## Pt2O3F2 in C2/c
r2SCAN meta-GGA results
net magnetization: 0.0 Bohr magnetons per atom

## PrCoSn3 in I4mm
r2SCAN meta-GGA results
ΔH_f: -0.4 eV/atom

## La3C2O2 in I4/mmm
r2SCAN+rVV10 results
net magnetization: 0.0 Bohr magnetons per atom

## Rb4LiSiO4 in I-4, (130) facet
GGA-PBE results
γ_surf: 0.0 J m-2

## SiC: 4H-SiC with 3 C added, in charge state +1, structure 6cff9d
Our DFT code (PBEsol) results
energy relative to the starting structure: -3.86 eV

## HfZrSb2 in P21
r2SCAN meta-GGA results
ΔH_f: -0.7 eV/atom

## K5Ir4Zn2As6 in I4/mmm
r2SCAN+rVV10 results
density: 6.75 g/cm3
decomposition energy (negative if stable): 65 meV atom⁻¹
atomisation energy per atom: 3.80 eV/atom
Fermi-level density of states: 0.34 per eV per atom

## Na-doped SnS (10^19.95 cm⁻³) grown at 700 °C with an anion share of 1
VASP (PBEsol with hybrid band edges) results
log₁₀(p/cm⁻³): 20.06
E_A − E_V: 0.00140 eV
log10 of the number of compensating elementary charges per cm³: 15.37
solute supersaturation Δμ: -0.274 eV

## ZnThTeO6 in P312
HSE06 hybrid DFT results
theoretical energy band gap: 4.8 eV

## smithsonite (ZnCO3)
r2SCAN meta-GGA results
cell volume per atom: 9 Å3/atom
expt.: volume = 9.39 Å³/atom (diffraction)

## La2IrSn in I4/mmm
r2SCAN+rVV10 results
net magnetization: 0.0 Bohr magnetons per atom

## TlAl2PS2 in P-4m2
rev-vdW-DF2 results
ΔH_f: -0.8 eV/atom

## KCuSe in P6_3/mmc
r2SCAN meta-GGA results
ΔH_f: -0.8 eV/atom

## HgCl2 in Pnma
HSE06 hybrid DFT results
theoretical direct band gap: 4.13 eV
expt.: band gap = 4.4 eV

## O-bridged dimer H2N–Si–O–Si(NH)–OH (strain ε = +0.5%)
Quantum ESPRESSO (PBE, equivalent core) results
Si 2p CLS (left atom): 1.66 eV
ΔE_B(Si 2p) of the right atom: 2.05 eV

## SiO2: α-quartz with 1 N and 1 O added, structure d92c02
r2SCAN meta-GGA results
energy relative to the starting structure: -4.55 eV